VGe2W3 (P4/mmm, No. 123) by MACE-MPA-0 (machine-learned potential) -> Voigt–Reuss–Hill shear modulus 70.77 GPa, Young's modulus E in the Hill approximation 191.5 GPa, elastic stiffness constant C11 315.7 GPa, elastic stiffness constant C12 167.6 GPa, elastic stiffness constant C13 180.3 GPa, elastic stiffness constant C33 270.5 GPa
WC-type MoN (P-6m2) by HSE06 -> lowest zone-centre optic mode frequency (negative when imaginary) 518.2 1/cm
KTaO3 (Pm-3m), +2.4% shear strain between [001] and [110] by rev-vdW-DF2 -> lowest zone-centre optic mode frequency (negative when imaginary) 70.86 1/cm
SrTe (P63/mmc), at 6 GPa by PET-MAD-S 1.6 (machine-learned potential) (remark: without LO-TO splitting) -> highest phonon wavenumber at q = 0 (without LO–TO splitting) 188 1/cm
Be3ZnSe4 (P-43m, No. 215), under biaxial strain of +0.5% in the (110) plane by r2SCAN+D4 -> mean atomic volume 19 Å³/atom
Ge4TeSe3 (R3m, No. 160) by PET-OMAD-S (machine-learned potential) -> elastic stiffness constant C44 34.27 GPa, maximum zone-centre phonon frequency ω_max of the modelled cell 156.8 1/cm, energy relative to the composition-weighted average of GeTe and GeSe in their R3m forms 20.14 meV atom⁻¹, Voigt-Reuss-Hill Poisson ratio ν_VRH 0.250, polycrystalline longitudinal sound velocity 3.412 km s⁻¹, speed of sound (shear waves, polycrystal) 1.970 km s⁻¹
In3Al4P4Sb3 (R3m, No. 160) by HSE06 -> mean atomic volume 26 Å³/atom
Pb2Cd2S3Se (R-3m, No. 166) by WC -> computed band gap 0.5 eV
Al2CO (aluminum monoxycarbide) (R-3m, No. 166) by evGW0@PBEsol -> computed band gap 2.0 eV
Ti2N2O (I4/mmm, No. 139) by HSE06 -> mean atomic volume 14 Å³/atom
Mn3Mo (Immm, No. 71) by PBEsol -> enthalpy of formation 0.1 eV/atom
InTaSe4 (P2/c), +2% uniaxial strain along [100] by r²SCAN (remark: doubtful: the gap is so narrow that the bands may be crossed or inverted) -> computed smallest valence-to-conduction band gap at the same k-point 0.399 eV
fergusonite lanthanum niobate (C2/c, No. 15) by HSE06 -> computed smallest valence-to-conduction band gap at the same k-point 5.430 eV; vs measured: optical gap = 4.35 eV (from a fit that allows for excitons, at an unstated temperature, by diffuse reflectance, on a powder)
BaLaF5 (C2/c, No. 15) by r²SCAN -> unit cell dimension a 4.532 Å, lattice constant b 16.77 Å, lattice parameter c 6.095 Å, mass density 5.330 g/cm3, nearest-neighbor distance averaged over all atoms 2.458 Å, angle β between the conventional lattice vectors a and c 92.69 °
CdAu2Al (P4/mmm) by PET-OMat-S (machine-learned potential) (remark: without LO-TO splitting) -> highest phonon wavenumber at q = 0 (without LO–TO splitting) 219 1/cm
Y3LuZn2In2 (I4mm, No. 107) by rVV10 (remark: doubtful: it includes the strain energy of another functional's geometry) -> energy relative to the composition-weighted average of Y2ZnIn and Lu2ZnIn in their P4/mmm forms 0.499 meV atom⁻¹